First-principles data

Q: What does EAM (force field) give for L12 Ni3Pt in Pm-3m?
A: The Voigt–Reuss–Hill shear modulus is 70.13 GPa, the Young's modulus (Voigt–Reuss–Hill average) is 189.4 GPa, the elastic stiffness constant C11 is 263.0 GPa, the elastic stiffness constant C12 is 185.1 GPa and the elastic stiffness constant C44 is 103.9 GPa.

Task: estimate the PBE+D3(BJ) result for wurtzite ZnTe in P63mc (+1.6% biaxial strain in the (0001) plane).
Answer: volume per atom 28.6 Å³/atom
Experimentally, unstrained ZnTe (P63mc) has a volume of 27.59 Å³/atom (diffraction).

Task: estimate the LDA result for Co2Mg in P63/mmc, no. 194 (non-spin-polarized).
Answer: volume per atom 11.8 Å³/atom

Task: estimate the PET-OMAD-S (machine-learned potential) result for spinel Al2CdSe4.
Answer: Voigt–Reuss–Hill shear modulus 26.71 GPa, Young's modulus (Voigt–Reuss–Hill average) 70.80 GPa, elastic stiffness constant C11 86.23 GPa, elastic stiffness constant C12 58.29 GPa, elastic stiffness constant C44 41.15 GPa and VRH Poisson's ratio 0.326

Q: What does r²SCAN give for CaO6SrTa2 in Imm2, no. 44 (biaxially strained by -2.4% in the (001) plane)?
A: The density of states within about 0.2 eV of the Fermi energy is 0.275 states/eV per atom, the energy relative to the unstrained structure is 13.96 meV per atom and the mean in-plane stress (negative in compression) is -7.224 GPa.

Q: What does WC give for a free-standing 2D crystal of MoS6TaZr (remark: doubtful)?
A: The E_vac − EF is 5.53 eV.

Task: estimate the PBEsol result for SeTe2Zn3 in P3m1, no. 156 (biaxially strained by +1% in the (0001) plane).
Answer: electron effective mass 0.09 m₀

Task: estimate the SevenNet-0+D3(BJ) (machine-learned potential) result for HfO5W in Pmn21, no. 31 (remark: without LO-TO splitting).
Answer: highest-frequency Γ mode without LO–TO splitting 945 cm⁻¹

Task: estimate the r²SCAN result for SeTe3Zr2 in P3m1, no. 156 (remark: doubtful: it includes the strain energy of another functional's geometry).
Answer: heat of formation -1.04 eV/atom

Q: What does r²SCAN give for WMoP3N in Cm?
A: The volume per atom is 13.3 Å³/atom.

Task: estimate the MACE-MPA-0 (machine-learned potential) result for CdO6Sn2Sr in R3, no. 146.
Answer: lowest zone-centre optic mode frequency (negative when imaginary) 106.0 cm⁻¹

Task: estimate the CHGNet 0.3.0+D3(BJ) (machine-learned potential) result for LiNbO3 in C2/m, no. 12 (+1% strain applied along the [010] axis).
Answer: energy relative to the unstrained structure 0.346 meV per atom and axial stress under uniaxial loading (tensile positive) 0.866 GPa